DFT results

## Ta2WO8 (Cm), +1.5% biaxial strain in the (001) plane
r²SCAN results
min. optical phonon freq. at Γ (imag. as negative): -270.3 1/cm

## B19 WIr (Pmma)
r²SCAN results
calculated VBM–CBM gap: 0.0 eV

## BaSiO3 (R-3m)
r²SCAN results
total (electronic + ionic) dielectric constant: 23
observed: BaSiO3 (P212121): static permittivity 11.1 (polycrystal, 92.4% dense, Hakki-Coleman resonator)

## MnFeNiGa (F-43m), under 2.5 GPa
DFT-LDA results
D(E) averaged from about 0.2 eV below to about 0.2 eV above E_F: 0.741 states/eV per atom
average Fermi velocity: 1.456 10⁵ m/s
spin polarization P close to the Fermi level: 75.39 %
largest single-site spin moment (m_max): 2.639 Bohr magnetons

## Hf2SnN (R-3m), at the lattice parameters of Ti2SnN
GGA-PBEsol results
min. optical phonon freq. at Γ (imag. as negative): 121.9 1/cm

## CaMnSi2O6 (R-3), -3% [11-20] uniaxial strain
rigid-ion Morse (force field) results
E(ε) − E(0): 4.487 meV/atom
σ_uniaxial (tensile > 0): -3.797 GPa

## RbNa2BN2 (I4/mmm)
HSE06+BSE results
lowest direct exciton binding energy: 0.832 eV
refractive index at 589 nm including excitonic effects: 1.961

## VAu (P2/m)
SevenNet-l3i5 (machine-learned potential) results
remark: doubtful: the cells may differ in a second way, such as a distortion that only some of them made, so their differences needn't come from the stated change
ω_max(Γ) of the simulation cell: 223.9 1/cm